DFT results

Formula  Space group  Functional  Result  measured
AuSn5Sb4  I4/mmm  vdW-DF2  average DOS within approximately ±0.4 eV of the Fermi level 0.502 states/eV per atom  -
Y3MgZnGa  Cm  DFT (LDA)  average DOS within approximately ±0.4 eV of the Fermi level 0.788 states/eV per atom  -
Ni3PdAu3In2  Cm  HSEsol  mean atomic volume 14.9 Å³ per atom  -
wurtz-stannite MgCu2SiS4  -  DD-PBE0  computed largest spacing between adjacent energy levels near the Fermi level 3.088 eV; computed HOMO-LUMO gap 3.088 eV  optical gap 3.2 eV (at an unstated temperature, by diffuse reflectance)